formula; space group; system; theory; remark; net moment [μB per atom]; experiment
LuFeZn4; F-43m; -; DFT (PBEsol); -; 0.16; -
TiFe3Cd2; P4/mmm; on the lattice of TiFe3Al2; r2SCAN meta-GGA; doubtful; 0.85; -
Ir-Co-Pd-Ga compound IrCo₂PdGa₄; C2/m, #12; R-3m ordering; DFT (PBEsol); -; 0.19; -
Ag₂MnSb₂Se₆; C2/c, #15; -; r2SCAN meta-GGA; -; 0.36; -
UCoGa; P-62m; +0.8% biaxial strain in the (0001) plane; optB88-vdW+SOC; -; 0.32; unstrained UCoGa (P-62m): saturation moment per atom 0.1867 μB (1.8 K, spontaneous magnetisation along c)
La-Co-Ni-Pt compound La₂Co₂NiPt; Pmma, #51; Pmma atomic arrangement with 100% mixed pairs; DFT (PBEsol); -; 0.10; -
BaCrSe3; Pm-3m; -; r2SCAN meta-GGA; not the ground state; 0.57; -
bismuth ruthenium cobalt oxide (Bi₂RuCoO₆); C2/m, #12; -; HSE06 hybrid DFT; -; 0.20; -
K2ReF6; P-3m1; -; OFR2; -; 0.33; -
Sc-Pt-Co-Cu compound ScPtCoCu; Pmmm, #47; -; optB88-vdW; -; 0.15; -
Ru-Co-Cu compound RuCo₅Cu₂; P-6m2, #187; [11-20]–[0001] shear strain: +2.25%; DFT (PBEsol); -; 0.98; -
MoNb₂Se₁₆V₄W; Amm2, #38; -; HSE06 hybrid DFT; -; 0.17; -